Compound  Space group  Case  lab value  Functional  Remark  Result
ScInAlN3  P-3m1  -  -  PET-OMAD-S (machine-learned potential)  -  enthalpy of formation -1.02 eV atom⁻¹
BaSrCu2Si2  P-3m1  on the lattice of BaCaCu2Si2  -  GGA-PBEsol  -  density of states N(E) averaged over approximately EF ± 0.2 eV 0.701 states/eV per atom; ħω_p (directional average) 4.729 eV; unscreened plasma energy in the basal plane 5.597 eV; free-carrier plasma energy in the c direction 2.107 eV; directionally averaged resistivity–mean free path product 11.92 10⁻¹⁶ Ω m²; in-plane ρλ product 8.848 10⁻¹⁶ Ω m²
ordered AlP₀.₅As₀.₅  No. 156  +1.2% biaxial strain in the (0001) plane  -  GGA-PBEsol  without LO-TO splitting  highest Γ-point phonon frequency 408 cm⁻¹
Sn₂PtCdO₆  No. 65  at 1.5 GPa  -  r²SCAN  -  longest Sn–neighbour distance in the first coordination sphere 2.080 Å; dilatation ΔV/V -0.817 %
CuTaMg₂  No. 139  -  -  EAM (force field)  -  cell volume per atom 18.5 Å^3/atom
GaAl2As3  I-4m2  at 2 GPa  -  r²SCAN  -  cell volume per atom 22.3 Å^3/atom
Al₃CuRu₂W₂  No. 99  -  -  r²SCAN  -  cell volume per atom 14.5 Å^3/atom
CaSF6  C2  -  -  GGA-PBEsol  without LO-TO splitting  highest Γ-point phonon frequency 813 cm⁻¹
Ru₃WTi₄  No. 123  -  -  HSEsol  without LO-TO splitting  highest Γ-point phonon frequency 395 cm⁻¹
silicon dioxide  No. 20  -  SiO2 (phase not stated): formation enthalpy -910.7 kJ/mol (298 K)  SCAN+rVV10  -  enthalpy of formation -3.09 eV atom⁻¹
RbKAlF5  Pmmm  -  -  vdW-DF3-opt2  -  cell volume per atom 16.9 Å^3/atom
AlGeTe2  R-3m  -  -  r²SCAN  -  lowest zone-center optical phonon frequency (negative if imaginary) 37.17 cm⁻¹
ReCoB2  Amm2  -  -  GGA-PBEsol  -  cell volume per atom 8.8 Å^3/atom
CaB₂Se₄  No. 66  -  -  GGA-PBEsol  -  calculated band gap Eg 1.34 eV
A15 trivanadium silicide  No. 223  -3% uniaxial strain along [110]  unstrained V3Si (Pm-3n): volume 13.03 Å³/atom (diffraction)  LDA  -  cell volume per atom 12.2 Å^3/atom
PtMnO₄  No. 2  -  -  rVV10  -  cell volume per atom 11.4 Å^3/atom
Ga₂VTa  No. 6  -  -  GGA-PBEsol  -  density of states N(E) averaged over approximately EF ± 0.4 eV 0.465 states/eV per atom; ω_max(Γ) of the simulation cell 315.7 cm⁻¹
GdOH  No. 129  -  -  TASK  -  orientationally averaged effective hole mass (harmonic average) 0.923 m_0; maximum atom-resolved spin moment 6.755 μ_B
wolframite-type indium vanadate  No. 13  +1.5% biaxial strain in the (100) plane  unstrained InVO4 (Cmcm): volume 13.53 Å³/atom (diffraction)  GGA-PBEsol  -  cell volume per atom 11.1 Å^3/atom
RuIr3  Pmmm  -  -  HSE  -  density of states N(E) averaged over approximately EF ± 0.2 eV 0.704 states/eV per atom; ⟨vF⟩ 6.878 10⁵ m/s
AgIrSc₂  No. 123  -  -  r²SCAN+D3(BJ)+SOC  -  calculated band gap Eg 0.00 eV
ZnLaCa  No. 107  -  -  HSE  -  single-crystal elastic constant C13 19.34 GPa; single-crystal elastic constant C33 46.51 GPa; single-crystal elastic constant C44 21.52 GPa; Poisson's ratio (Voigt–Reuss–Hill average) 0.213; polycrystalline longitudinal sound velocity 3.576 km s⁻¹; isotropic aggregate VS 2.160 km s⁻¹
β-tellurium trioxide  -  +1.2% biaxial strain in the (0001) plane  unstrained TeO3 (R-3c): volume 11.27 Å³/atom (diffraction)  GGA-PBEsol  -  cell volume per atom 12.0 Å^3/atom
ordered Ga₀.₅Al₀.₅Sb  No. 160  -  -  HSE  -  calculated band gap Eg 0.96 eV